Simulation summary

Task: estimate the DFT (r2SCAN) result for La2NNi (Cmcm).
Answer: volume 20 Å³/atom

Q: What does r²SCANh give for Ag23S8Br8Cl (Pm)?
A: The volume is 22 Å³/atom.

Q: What does r²SCANh give for As2LaLi3 (P-3m1)?
A: The volume is 19 Å³/atom.

In experiments on Al2O3 (R-3c), the volume is 8.47 Å³/atom (diffraction).
Task: estimate the DFT (r2SCAN) result for alpha-aluminum(III) oxide (R-3c).
Answer: volume 8 Å³/atom

Task: estimate the r²SCAN+rVV10 result for Hg4K7Te4Tl (P-43m).
Answer: volume 34 Å³/atom

Q: What does r²SCAN+rVV10 give for CaSnGe (Cmcm)?
A: The volume is 26 Å³/atom.

Task: estimate the DFT (r2SCAN) result for F6LuTl (R-3).
Answer: volume 17 Å³/atom

Task: estimate the r²SCAN+U result for LuWO4 (P2/c).
Answer: volume 12 Å³/atom

Q: What does DFT (r2SCAN) give for CoNi2 (R-3m)?
A: The volume is 11 Å³/atom.

As measured, AgAlSe2 (I-42d) has a volume of 23.83 Å³/atom (diffraction).
Q: What does DFT (r2SCAN) give for chalcopyrite silver aluminium diselenide (I-42d)?
A: The volume is 25 Å³/atom.

Task: estimate the DFT (r2SCAN) result for BeGeB2N4 (I-4).
Answer: volume 7 Å³/atom

Task: estimate the DFT (r2SCAN) result for Fe4HfSi2Zr (P4/mmm).
Answer: volume 13 Å³/atom